Relaxed structures from a DFT study of Ag on Li's site in LiNbO3 (R3c)

They can include metastable forms and reference structures, such as a clean host or a free molecule. Learned potentials proposed many of the starting structures, and made any amorphous part.

A periodic cell (1 Ag, 37 Li, 38 Nb and 114 O atoms, charge +3, atomic moments summing to 0.9 μB), relaxed in r2SCAN:
190
Lattice="7.7065 10.3818 4.6279 12.8441 -1.4831 -4.6279 -5.1376 11.8649 -4.6279" pbc="T T T"
Ag 7.724 10.378 -9.131
O 6.191 10.499 -7.81
O 8.584 11.635 -7.794
O 8.4 8.902 -7.665
Li 5.127 8.889 -6.982
Li 10.306 8.884 -6.965
Li 7.702 13.358 -6.97
Nb 10.306 5.944 -6.228
Nb 2.572 10.361 -6.229
Nb 7.718 10.367 -6.156
Nb 10.254 14.852 -6.233
O 12.162 3.048 -5.374
O 9.281 4.586 -5.36
O 6.81 5.752 -5.368
O 4.455 7.479 -5.369
O 9.592 7.492 -5.389
O 1.579 9.022 -5.351
O 6.726 9.002 -5.368
O 11.851 9.027 -5.372
O -0.896 10.216 -5.368
O 4.276 10.205 -5.402
O 9.398 10.241 -5.361
O 1.907 11.926 -5.367
O 7.005 11.923 -5.397
O 12.168 11.929 -5.375
O 4.142 13.484 -5.369
O 9.27 13.452 -5.404
O 11.944 14.649 -5.368
O 6.814 14.659 -5.373
O 9.591 16.379 -5.355
O 11.866 17.927 -5.367
O 11.961 5.77 -5.348
Li 10.285 3.028 -4.644
Li 2.569 7.416 -4.619
Li 7.716 7.401 -4.625
Li 12.855 7.426 -4.617
Li 0.046 11.84 -4.645
Li 5.129 11.873 -4.626
Li 10.289 11.883 -4.618
Li 7.705 16.323 -4.622
Li 12.814 16.307 -4.643
Nb 10.164 0.147 -4.023
Nb -2.391 13.388 -4.02
Nb 15.381 17.643 -3.969
Nb 7.735 4.463 -3.94
Nb 12.854 4.456 -3.914
Nb 0.001 8.893 -3.916
Nb 5.12 8.901 -3.917
Nb 10.289 8.89 -3.915
Nb 2.566 13.332 -3.933
Nb 7.713 13.363 -3.925
Nb 12.821 13.375 -3.943
Nb 10.273 17.808 -3.915
O 5.82 1.546 -3.057
O 10.97 1.547 -3.058
O 3.551 3.091 -3.054
O 8.7 3.086 -3.063
O 13.851 3.078 -3.061
O 6.023 4.275 -3.053
O 11.169 4.271 -3.053
O 3.252 5.997 -3.051
O 8.39 5.993 -3.055
O 6.129 7.547 -3.055
O -1.692 8.709 -3.064
O 3.45 8.726 -3.052
O 8.603 8.722 -3.06
O 13.742 8.725 -3.051
O 0.676 10.447 -3.055
O 5.818 10.445 -3.064
O 10.96 10.44 -3.054
O -1.583 11.981 -3.064
O 3.558 11.991 -3.055
O 8.702 11.992 -3.065
O 13.835 11.983 -3.059
O 0.885 13.174 -3.067
O 6.035 13.169 -3.068
O 11.167 13.176 -3.059
O 16.302 13.17 -3.059
O 3.252 14.904 -3.054
O 8.393 14.899 -3.056
O 13.53 14.896 -3.062
O 0.996 16.443 -3.057
O 6.131 16.442 -3.058
O 11.275 16.442 -3.056
O 3.465 17.638 -3.053
O 8.603 17.627 -3.051
O 13.73 17.625 -3.064
O 10.965 19.359 -3.059
O 8.612 -0.16 -3.044
O 13.534 5.992 -3.043
O 0.989 7.542 -3.043
O 11.28 7.534 -3.049
O 16.107 10.439 -3.05
O -1.867 14.878 -3.048
O 16.385 16.396 -3.037
Li 7.693 1.497 -2.292
Li 10.279 5.943 -2.321
Li 15.399 5.924 -2.319
Li 0 5.962 -2.317
Li 5.14 5.959 -2.313
Li 2.57 10.384 -2.317
Li 7.706 10.387 -2.318
Li 12.826 10.376 -2.311
Li 0.024 14.844 -2.294
Li 5.153 14.825 -2.318
Li 10.273 14.836 -2.319
Li 15.406 14.806 -2.287
Li 7.737 19.275 -2.319
Nb 5.176 3.031 -1.668
Nb 0.046 3.056 -1.678
Nb 17.884 7.438 -1.683
Nb 15.334 11.877 -1.667
Nb 2.591 16.278 -1.652
Nb 5.185 20.656 -1.693
Nb 10.281 2.971 -1.615
Nb 2.568 7.42 -1.602
Nb 7.703 7.43 -1.611
Nb 12.851 7.415 -1.602
Nb -0.002 11.868 -1.615
Nb 5.147 11.87 -1.614
Nb 10.271 11.866 -1.613
Nb 7.711 16.323 -1.609
Nb 12.84 16.321 -1.61
O 1.83 0.046 -0.777
O 4.142 1.574 -0.775
O 19.517 10.556 -0.811
O 17.091 11.721 -0.753
O 4.463 13.421 -0.751
O 1.87 17.885 -0.764
O 1.713 20.64 -0.769
O 1.668 2.787 -0.738
O 6.8 2.791 -0.742
O 4.446 4.499 -0.732
O 9.58 4.517 -0.737
O 1.568 6.059 -0.737
O 6.702 6.062 -0.742
O 11.852 6.055 -0.738
O 4.244 7.24 -0.727
O 9.383 7.239 -0.741
O 14.535 7.232 -0.742
O 1.887 8.966 -0.736
O 7.023 8.967 -0.743
O 12.169 8.958 -0.726
O 17.297 8.963 -0.742
O 4.145 10.512 -0.738
O 9.28 10.507 -0.744
O 14.431 10.505 -0.734
O 1.683 11.699 -0.733
O 6.819 11.69 -0.745
O 11.952 11.68 -0.74
O 9.595 13.413 -0.741
O 14.728 13.407 -0.746
O 11.852 14.947 -0.736
O 1.58 14.969 -0.743
O 6.71 14.969 -0.741
O 9.389 16.144 -0.742
O 4.241 16.16 -0.739
O 7.031 17.876 -0.746
O 4.15 19.407 -0.727
Li 2.56 4.482 0.003
Li 7.687 4.46 -0.011
Li 5.146 8.911 -0.03
Li 10.27 8.907 -0.036
Li 15.393 8.884 0.01
Li 12.841 13.337 -0.014
Li 2.584 13.367 -0.019
Li 7.704 13.354 -0.033
Li 5.183 17.802 0.008
Nb 5.141 5.946 0.706
Nb 10.258 5.896 0.668
Nb 2.548 10.417 0.675
Nb 7.712 10.39 0.697
Nb 12.838 10.384 0.707
Nb 5.135 14.842 0.697
Nb 10.302 14.845 0.679
O 3.462 5.744 1.582
O 5.825 7.481 1.594
O 10.974 7.471 1.571
O 3.559 9.02 1.575
O 8.704 9.02 1.564
O 13.852 9.032 1.584
O 6.034 10.209 1.57
O 11.165 10.208 1.595
O 8.389 11.933 1.569
O 6.138 13.488 1.562
O 8.594 14.679 1.562
O 5.816 16.384 1.584
Li 5.17 11.881 2.244
Li 10.256 11.865 2.239
Li 7.706 7.444 2.263

The host's own cell (LiNbO3), relaxed in HSE06 with the lattice held:
{"group": "R3c", "cell": {"a": 5.138, "c": 13.884}, "sites": [["Li", "6a", 0, 0, 0.4996], ["Nb", "6a", 0, 0, 0.2181], ["O", "18b", 0.0483, 0.3424, 0.281]]}

A periodic cell (1 Ag, 15 Li, 16 Nb and 48 O atoms, charge +4), relaxed in HSE06 with forces of up to 0.20 eV/Å left:
80
Lattice="-5.1376 -8.8986 0 -10.2753 0 0 -5.1376 -2.9662 -9.2559" pbc="T T T"
Ag -5.128 -2.966 -9.022
Nb -17.779 -10.352 -8.61
Nb -12.947 -10.228 -8.607
Nb -15.48 -6.11 -8.605
Nb -10.265 -5.931 -8.516
O -9.394 -10.638 -7.75
O -9.246 -7.234 -7.653
O -11.906 -6.176 -7.658
O -6.774 -6.152 -7.652
O -9.652 -4.401 -7.652
O -14.774 -4.336 -7.748
O -11.822 -2.792 -7.652
O -6.63 -2.825 -7.746
O -14.443 -10.6 -7.638
O -17.347 -8.882 -7.633
O -12.208 -8.853 -7.646
O -14.422 -7.222 -7.631
Li -10.285 -8.852 -7
Li -12.78 -4.459 -7.007
Li -7.733 -4.491 -7.004
Li -15.401 -8.902 -6.818
Nb -12.834 -7.382 -6.186
Nb -7.728 -7.43 -6.187
Nb -10.244 -2.982 -6.189
Nb -5.127 -2.967 -6.077
O -8.74 -8.743 -5.352
O -16.009 -10.352 -5.349
O -10.943 -10.348 -5.307
O -13.85 -8.698 -5.349
O -16.364 -7.652 -5.34
O -11.203 -7.624 -5.297
O -13.469 -5.854 -5.348
O -8.333 -5.891 -5.306
O -11.27 -4.285 -5.309
O -6.094 -4.314 -5.297
O -8.602 -3.204 -5.345
O -13.752 -3.131 -5.3
Li -12.905 -10.374 -4.673
Li -17.929 -10.322 -4.671
Li -15.374 -5.997 -4.668
Li -10.265 -5.933 -4.743
Nb -15.401 -8.897 -3.902
Nb -10.318 -8.871 -3.907
Nb -7.694 -4.506 -3.912
Nb -12.781 -4.416 -3.911
O -6.774 -9.141 -3.051
O -11.9 -9.094 -2.983
O -14.784 -7.361 -3.045
O -9.627 -7.366 -3.002
O -11.828 -5.766 -3
O -6.719 -5.764 -2.975
O -9.342 -4.667 -3.001
O -4.179 -4.668 -3.011
O -12.186 -2.942 -2.98
O -7.068 -2.938 -3.013
O -9.245 -1.312 -3.046
O -4.14 -1.297 -3.006
Li -7.647 -7.459 -2.401
Li -12.892 -7.44 -2.397
Li -10.258 -2.904 -2.394
Li -5.127 -2.966 -2.308
Nb -10.264 -5.93 -1.722
Nb -5.03 -5.854 -1.657
Nb -7.686 -1.608 -1.655
Nb -2.675 -1.433 -1.653
O -13.609 -8.876 -0.694
O -8.335 -8.831 -0.727
O -6.049 -7.358 -0.693
O -11.258 -7.267 -0.726
O -13.748 -6.159 -0.717
O -8.619 -6.121 -0.718
O -10.926 -4.406 -0.724
O -5.742 -4.433 -0.708
O -8.726 -2.807 -0.722
O -3.562 -2.765 -0.712
O -6.098 -1.71 -0.703
O -11.149 -1.567 -0.687
Li -7.633 -4.38 -0.001
Li -2.653 -4.425 -0.004
Li -5.105 -0.088 -0.003

A periodic cell (1 Ag, 15 Li, 16 Nb and 48 O atoms, charge +3, net moment 1 μB), relaxed in HSE06 with forces of up to 0.13 eV/Å left:
80
Lattice="-5.1376 -8.8986 0 -10.2753 0 0 -5.1376 -2.9662 -9.2559" pbc="T T T"
Ag -5.105 -2.981 -9.078
Nb -17.801 -10.353 -8.61
Nb -12.929 -10.24 -8.61
Nb -15.442 -6.082 -8.555
Nb -10.267 -5.936 -8.518
O -9.372 -10.66 -7.755
O -6.62 -2.826 -7.772
O -9.254 -7.243 -7.653
O -11.908 -6.178 -7.656
O -6.774 -6.168 -7.659
O -9.649 -4.405 -7.654
O -11.825 -2.794 -7.658
O -14.444 -10.605 -7.647
O -17.345 -8.883 -7.635
O -12.199 -8.86 -7.64
O -14.421 -7.272 -7.632
O -14.745 -4.459 -7.616
Li -10.272 -8.886 -6.993
Li -12.791 -4.469 -6.985
Li -7.718 -4.47 -7.023
Li -15.399 -8.916 -6.834
Nb -12.827 -7.395 -6.184
Nb -7.723 -7.424 -6.191
Nb -10.257 -2.981 -6.197
Nb -5.121 -2.972 -6.109
O -16.018 -10.348 -5.351
O -8.727 -8.744 -5.35
O -8.609 -3.189 -5.353
O -10.924 -10.344 -5.33
O -13.842 -8.71 -5.339
O -16.361 -7.643 -5.338
O -11.198 -7.624 -5.3
O -13.467 -5.873 -5.341
O -8.344 -5.89 -5.32
O -11.274 -4.283 -5.319
O -6.12 -4.296 -5.317
O -13.754 -3.136 -5.3
Li -12.878 -10.372 -4.669
Li -17.937 -10.337 -4.657
Li -15.388 -5.969 -4.654
Li -10.273 -5.931 -4.719
Nb -15.397 -8.895 -3.897
Nb -10.293 -8.87 -3.898
Nb -7.71 -4.484 -3.926
Nb -12.807 -4.423 -3.901
O -11.896 -9.106 -2.999
O -6.768 -9.131 -3.04
O -14.785 -7.363 -3.034
O -9.624 -7.369 -3.003
O -11.837 -5.769 -3.003
O -6.712 -5.739 -3.024
O -9.352 -4.665 -3.01
O -4.19 -4.659 -3.031
O -12.189 -2.94 -2.989
O -7.071 -2.929 -3.023
O -9.254 -1.313 -3.034
O -4.129 -1.303 -3.009
Li -12.885 -7.44 -2.386
Li -7.64 -7.427 -2.38
Li -10.271 -2.908 -2.354
Li -5.122 -2.968 -2.319
Nb -10.281 -5.904 -1.693
Nb -7.676 -1.598 -1.65
Nb -5.078 -5.867 -1.631
Nb -2.648 -1.445 -1.639
O -6.167 -7.204 -0.761
O -13.565 -8.881 -0.719
O -8.335 -8.843 -0.725
O -11.27 -7.262 -0.729
O -13.772 -6.154 -0.707
O -8.655 -6.113 -0.698
O -10.921 -4.401 -0.722
O -5.745 -4.386 -0.725
O -8.711 -2.808 -0.709
O -3.553 -2.768 -0.706
O -6.086 -1.696 -0.704
O -11.149 -1.615 -0.702
Li -7.639 -4.394 -0.004
Li -2.627 -4.424 -0.006
Li -5.103 -0.068 -0.006

A periodic cell (1 Ag, 15 Li, 16 Nb and 48 O atoms, charge +2, net moment 2 μB), relaxed in HSE06 with forces of up to 0.30 eV/Å left:
80
Lattice="-5.1376 -8.8986 0 -10.2753 0 0 -5.1376 -2.9662 -9.2559" pbc="T T T"
Ag -5.128 -2.965 -9.152
Nb -17.848 -10.35 -8.57
Nb -12.916 -10.296 -8.565
Nb -15.437 -6.048 -8.563
Nb -10.266 -5.931 -8.524
O -9.333 -10.605 -7.689
O -12.205 -8.858 -7.652
O -9.255 -7.239 -7.655
O -11.908 -6.166 -7.661
O -6.769 -6.153 -7.658
O -14.773 -4.409 -7.685
O -9.644 -4.401 -7.656
O -11.83 -2.792 -7.652
O -6.695 -2.792 -7.68
O -14.477 -10.58 -7.649
O -17.32 -8.863 -7.642
O -14.42 -7.259 -7.642
Li -10.265 -8.885 -6.98
Li -12.82 -4.459 -6.978
Li -7.713 -4.457 -6.985
Li -15.4 -8.903 -6.857
Nb -12.828 -7.404 -6.198
Nb -7.711 -7.413 -6.198
Nb -10.265 -2.976 -6.2
Nb -5.128 -2.966 -6.137
O -8.71 -8.735 -5.352
O -13.475 -5.882 -5.352
O -16.029 -10.349 -5.343
O -10.912 -10.338 -5.337
O -13.839 -8.715 -5.341
O -16.353 -7.633 -5.334
O -11.197 -7.621 -5.318
O -8.34 -5.886 -5.328
O -11.271 -4.288 -5.326
O -6.123 -4.291 -5.329
O -13.761 -3.164 -5.327
O -8.623 -3.181 -5.346
Li -17.953 -10.364 -4.658
Li -12.855 -10.37 -4.652
Li -10.266 -5.93 -4.678
Li -15.397 -5.955 -4.649
Nb -15.403 -8.896 -3.895
Nb -10.274 -8.879 -3.91
Nb -7.707 -4.468 -3.914
Nb -12.811 -4.449 -3.912
O -11.888 -9.117 -3.033
O -6.765 -9.126 -3.028
O -14.777 -7.374 -3.023
O -9.62 -7.374 -3.009
O -11.838 -5.774 -3.01
O -6.708 -5.744 -3.025
O -9.345 -4.661 -3.015
O -4.199 -4.668 -3.033
O -12.21 -2.943 -3.027
O -7.063 -2.924 -3.031
O -9.262 -1.308 -3.022
O -4.131 -1.314 -3.027
Li -12.859 -7.458 -2.352
Li -7.645 -7.426 -2.339
Li -5.131 -2.971 -2.329
Li -10.289 -2.921 -2.343
Nb -10.262 -5.928 -1.649
Nb -5.079 -5.867 -1.636
Nb -7.671 -1.559 -1.636
Nb -2.64 -1.471 -1.635
O -13.443 -8.844 -0.758
O -6.159 -7.228 -0.758
O -11.207 -1.729 -0.752
O -8.333 -8.862 -0.71
O -11.258 -7.245 -0.711
O -13.777 -6.141 -0.699
O -8.639 -6.13 -0.704
O -10.909 -4.42 -0.711
O -5.759 -4.402 -0.723
O -8.699 -2.793 -0.708
O -3.574 -2.793 -0.72
O -6.065 -1.705 -0.715
Li -7.654 -4.422 -0.003
Li -2.604 -4.423 -0.004
Li -5.119 -0.05 -0.01

A periodic cell (1 Ag, 15 Li, 16 Nb and 48 O atoms, charge +1, net moment 1 μB), relaxed in HSE06 with forces of up to 0.18 eV/Å left:
80
Lattice="-5.1376 -8.8986 0 -10.2753 0 0 -5.1376 -2.9662 -9.2559" pbc="T T T"
Nb -12.909 -10.318 -8.576
Nb -15.435 -6.01 -8.569
Nb -17.929 -10.333 -8.511
Nb -10.266 -5.929 -8.542
O -14.484 -10.582 -7.662
O -12.206 -8.862 -7.668
O -17.287 -8.825 -7.66
O -14.417 -7.257 -7.666
O -9.258 -7.238 -7.666
O -11.913 -6.163 -7.678
O -6.768 -6.13 -7.656
O -14.781 -4.39 -7.733
O -9.64 -4.408 -7.669
O -11.825 -2.792 -7.667
O -6.69 -2.768 -7.702
O -9.242 -10.516 -7.547
Li -10.264 -8.873 -6.959
Li -12.841 -4.453 -7.02
Li -7.705 -4.438 -6.98
Li -15.399 -8.893 -6.898
Nb -12.837 -7.416 -6.229
Nb -7.704 -7.407 -6.218
Nb -10.282 -2.971 -6.224
Nb -5.132 -2.952 -6.199
O -16.046 -10.351 -5.353
O -13.848 -8.725 -5.36
O -13.49 -5.899 -5.37
O -11.274 -4.299 -5.353
O -6.137 -4.27 -5.368
O -13.779 -3.202 -5.354
O -8.638 -3.171 -5.363
O -10.92 -10.34 -5.348
O -8.701 -8.715 -5.349
O -16.349 -7.623 -5.336
O -11.202 -7.626 -5.348
O -8.341 -5.88 -5.349
Li -17.98 -10.389 -4.672
Li -12.853 -10.376 -4.668
Li -15.42 -5.927 -4.675
Li -10.261 -5.939 -4.674
Nb -15.412 -8.892 -3.908
Nb -10.28 -8.886 -3.926
Nb -12.819 -4.469 -3.947
Nb -7.722 -4.451 -3.928
O -11.901 -9.111 -3.053
O -6.704 -5.737 -3.058
O -4.209 -4.675 -3.053
O -12.238 -2.948 -3.088
O -4.151 -1.33 -3.061
O -6.77 -9.131 -3.03
O -14.777 -7.385 -3.023
O -9.621 -7.381 -3.036
O -11.843 -5.779 -3.03
O -9.345 -4.653 -3.038
O -7.069 -2.914 -3.047
O -9.279 -1.307 -3.029
Li -7.661 -7.412 -2.364
Li -5.139 -2.964 -2.355
Li -10.312 -2.948 -2.359
Li -12.851 -7.455 -2.318
Nb -5.091 -5.853 -1.652
Nb -10.282 -5.955 -1.629
Nb -7.681 -1.529 -1.64
Nb -2.645 -1.501 -1.647
O -13.407 -8.82 -0.773
O -6.185 -7.201 -0.802
O -3.631 -2.822 -0.755
O -11.298 -1.902 -0.808
O -8.332 -8.886 -0.712
O -11.254 -7.248 -0.719
O -13.793 -6.137 -0.694
O -8.634 -6.142 -0.722
O -10.903 -4.458 -0.698
O -5.789 -4.406 -0.735
O -8.709 -2.781 -0.726
O -6.077 -1.699 -0.719
Ag -5.16 -8.884 -0.046
Li -7.686 -4.423 -0.024
Li -2.593 -4.424 -0.022
Li -5.156 -0.025 -0.013

A periodic cell (1 Ag, 15 Li, 16 Nb and 48 O atoms), relaxed in HSE06:
80
Lattice="-5.1376 -8.8986 0 -10.2753 0 0 -5.1376 -2.9662 -9.2559" pbc="T T T"
Nb -17.96 -10.361 -8.523
Nb -12.865 -10.369 -8.524
Nb -15.405 -5.956 -8.524
Nb -10.271 -5.929 -8.529
O -14.502 -10.583 -7.658
O -17.319 -8.845 -7.654
O -14.413 -7.271 -7.654
O -9.27 -7.243 -7.656
O -11.913 -6.152 -7.66
O -9.64 -4.406 -7.655
O -9.299 -10.57 -7.617
O -12.206 -8.861 -7.641
O -6.772 -6.147 -7.646
O -14.776 -4.457 -7.615
O -11.844 -2.792 -7.641
O -6.747 -2.77 -7.613
Li -10.263 -8.899 -6.952
Li -12.845 -4.455 -6.953
Li -7.705 -4.445 -6.953
Li -15.409 -8.9 -6.94
Nb -12.843 -7.421 -6.223
Nb -7.696 -7.407 -6.224
Nb -10.284 -2.957 -6.224
Nb -5.138 -2.963 -6.238
O -10.89 -10.335 -5.359
O -8.694 -8.724 -5.352
O -13.488 -5.904 -5.352
O -8.346 -5.883 -5.351
O -6.153 -4.262 -5.358
O -13.786 -3.195 -5.35
O -16.049 -10.341 -5.339
O -13.844 -8.728 -5.338
O -16.348 -7.621 -5.329
O -11.202 -7.621 -5.342
O -11.28 -4.285 -5.349
O -8.65 -3.161 -5.343
Li -12.816 -10.371 -4.662
Li -5.153 -5.91 -4.659
Li -12.848 -1.502 -4.66
Li -10.272 -5.927 -4.632
Nb -15.408 -8.895 -3.902
Nb -10.263 -8.883 -3.933
Nb -12.835 -4.461 -3.933
Nb -7.719 -4.443 -3.933
O -11.891 -9.131 -3.081
O -6.7 -5.733 -3.077
O -12.233 -2.935 -3.076
O -6.766 -9.117 -3.018
O -14.78 -7.382 -3.011
O -9.623 -7.381 -3.034
O -11.856 -5.771 -3.035
O -4.219 -4.659 -3.048
O -9.345 -4.648 -3.04
O -7.055 -2.917 -3.044
O -9.277 -1.304 -3.011
O -4.136 -1.325 -3.043
Li -12.818 -7.448 -2.32
Li -7.683 -7.383 -2.324
Li -10.314 -2.967 -2.319
Li -5.134 -2.966 -2.338
Nb -10.274 -5.929 -1.591
Nb -5.122 -5.856 -1.628
Nb -7.651 -1.53 -1.628
Nb -2.639 -1.502 -1.628
O -13.236 -8.818 -0.782
O -6.297 -7.054 -0.785
O -11.297 -1.919 -0.775
O -8.333 -8.88 -0.701
O -11.244 -7.228 -0.692
O -13.805 -6.137 -0.691
O -8.671 -6.118 -0.681
O -10.915 -4.442 -0.694
O -5.778 -4.366 -0.732
O -8.692 -2.774 -0.698
O -3.605 -2.818 -0.731
O -6.034 -1.71 -0.724
Ag -15.413 -8.895 -0.469
Li -10.287 -8.898 -0.008
Li -7.691 -4.456 -0.004
Li -2.562 -4.428 -0.004

A periodic cell (1 Ag, 15 Li, 16 Nb and 48 O atoms, charge -1, net moment 1 μB), relaxed in HSE06 with forces of up to 0.10 eV/Å left:
80
Lattice="-5.1376 -8.8986 0 -10.2753 0 0 -5.1376 -2.9662 -9.2559" pbc="T T T"
Nb -12.841 -10.405 -8.578
Nb -10.264 -5.97 -8.578
Nb -17.965 -10.36 -8.527
Nb -15.404 -5.948 -8.529
O -14.507 -10.582 -7.651
O -17.313 -8.85 -7.652
O -14.424 -7.268 -7.658
O -9.265 -7.262 -7.656
O -9.307 -10.565 -7.625
O -12.248 -8.875 -7.59
O -11.918 -6.139 -7.646
O -6.773 -6.148 -7.65
O -14.772 -4.454 -7.623
O -9.672 -4.422 -7.627
O -11.856 -2.79 -7.646
O -6.739 -2.787 -7.607
Li -15.393 -8.906 -6.955
Li -10.284 -8.91 -6.96
Li -12.835 -4.453 -6.958
Li -7.718 -4.455 -6.969
Nb -12.807 -7.42 -6.272
Nb -10.241 -2.952 -6.281
Nb -7.702 -7.411 -6.227
Nb -5.148 -2.965 -6.246
O -10.895 -10.335 -5.361
O -8.35 -5.885 -5.355
O -6.145 -4.274 -5.356
O -13.79 -3.184 -5.366
O -16.047 -10.337 -5.33
O -13.85 -8.673 -5.292
O -8.689 -8.734 -5.348
O -16.358 -7.613 -5.333
O -11.185 -7.618 -5.341
O -13.491 -5.894 -5.345
O -11.281 -4.24 -5.318
O -8.631 -3.161 -5.346
Li -12.818 -10.351 -4.673
Li -15.417 -5.923 -4.667
Li -12.834 -1.521 -4.665
Li -10.273 -5.909 -4.645
Nb -15.396 -8.933 -3.954
Nb -12.821 -4.488 -3.99
Nb -10.263 -8.879 -3.934
Nb -7.717 -4.438 -3.936
O -11.896 -9.126 -3.082
O -6.709 -5.734 -3.081
O -6.774 -9.11 -3.004
O -14.825 -7.399 -2.967
O -9.615 -7.382 -3.034
O -11.85 -5.781 -3.044
O -9.345 -4.648 -3.044
O -4.219 -4.645 -3.04
O -12.272 -2.938 -3.05
O -7.045 -2.92 -3.042
O -9.27 -1.321 -3.015
O -4.154 -1.323 -3.042
Li -12.832 -7.455 -2.338
Li -7.669 -7.383 -2.325
Li -10.333 -2.98 -2.342
Li -5.12 -2.972 -2.329
Nb -5.075 -5.86 -1.683
Nb -2.601 -1.498 -1.677
Nb -10.287 -5.932 -1.595
Nb -7.656 -1.533 -1.628
O -13.257 -8.828 -0.776
O -11.277 -1.914 -0.772
O -8.334 -8.872 -0.697
O -11.248 -7.242 -0.699
O -6.312 -6.988 -0.729
O -13.78 -6.136 -0.698
O -8.693 -6.108 -0.681
O -10.928 -4.441 -0.702
O -5.771 -4.352 -0.717
O -8.686 -2.787 -0.699
O -3.6 -2.771 -0.694
O -6.041 -1.694 -0.729
Ag -15.443 -8.855 -0.539
Li -7.674 -4.478 -0.012
Li -2.562 -4.415 -0.015
Li -5.132 -0.008 -0.012

A periodic cell (1 Ag, 15 Li, 16 Nb and 48 O atoms, charge +2), relaxed in HSE06:
80
Lattice="-5.1376 -8.8986 0 -10.2753 0 0 -5.1376 -2.9662 -9.2559" pbc="T T T"
Ag -10.29 -11.826 -9.161
Nb -12.936 -10.265 -8.626
Nb -15.48 -6.067 -8.624
Nb -17.918 -10.311 -8.479
Nb -10.259 -5.927 -8.539
O -14.794 -4.311 -7.828
O -6.622 -2.776 -7.779
O -14.451 -10.59 -7.656
O -12.207 -8.859 -7.676
O -17.264 -8.809 -7.652
O -14.413 -7.221 -7.665
O -9.245 -7.231 -7.664
O -11.908 -6.169 -7.678
O -6.768 -6.115 -7.654
O -9.638 -4.405 -7.671
O -11.807 -2.785 -7.674
O -9.198 -10.473 -7.476
Li -12.819 -4.447 -7.057
Li -10.263 -8.845 -6.955
Li -7.701 -4.445 -6.992
Li -15.388 -8.884 -6.872
Nb -12.832 -7.405 -6.224
Nb -7.71 -7.41 -6.204
Nb -10.27 -2.976 -6.218
Nb -5.124 -2.94 -6.162
O -16.037 -10.355 -5.359
O -13.853 -8.715 -5.372
O -13.491 -5.884 -5.377
O -6.12 -4.272 -5.364
O -8.625 -3.18 -5.365
O -10.946 -10.341 -5.327
O -8.71 -8.701 -5.331
O -16.349 -7.626 -5.336
O -11.205 -7.63 -5.339
O -8.331 -5.874 -5.338
O -11.268 -4.304 -5.348
O -13.769 -3.201 -5.345
Li -17.971 -10.368 -4.675
Li -12.883 -10.372 -4.669
Li -15.412 -5.946 -4.684
Li -10.25 -5.947 -4.7
Nb -12.801 -4.467 -3.959
Nb -15.414 -8.89 -3.911
Nb -10.304 -8.895 -3.913
Nb -7.726 -4.468 -3.915
O -12.242 -2.955 -3.089
O -4.163 -1.33 -3.064
O -11.914 -9.094 -3.015
O -6.777 -9.143 -3.047
O -14.777 -7.377 -3.039
O -9.625 -7.377 -3.029
O -11.834 -5.785 -3.024
O -6.708 -5.746 -3.025
O -9.346 -4.661 -3.031
O -4.196 -4.685 -3.041
O -7.08 -2.915 -3.034
O -9.275 -1.311 -3.047
Li -7.655 -7.443 -2.394
Li -10.311 -2.942 -2.394
Li -12.882 -7.456 -2.312
Li -5.143 -2.956 -2.348
Nb -10.306 -5.995 -1.668
Nb -5.059 -5.844 -1.666
Nb -7.706 -1.55 -1.644
Nb -2.642 -1.495 -1.647
O -6.094 -7.298 -0.769
O -3.651 -2.815 -0.763
O -11.302 -1.907 -0.827
O -8.329 -8.874 -0.723
O -13.555 -8.839 -0.734
O -11.273 -7.267 -0.732
O -13.777 -6.144 -0.691
O -8.614 -6.146 -0.746
O -10.908 -4.478 -0.696
O -5.786 -4.434 -0.723
O -8.724 -2.8 -0.743
O -6.114 -1.692 -0.706
Li -7.674 -4.4 -0.022
Li -2.628 -4.421 -0.027
Li -5.157 -0.045 -0.013

The host's own cell (LiNbO3), relaxed in DD-RSH-CAM with the lattice held:
{"group": "R3c", "cell": {"a": 5.138, "c": 13.884}, "sites": [["Li", "6a", 0, 0, 0.0005], ["Nb", "6a", 0, 0, 0.2179], ["O", "18b", 0.0527, 0.3419, 0.2808]]}
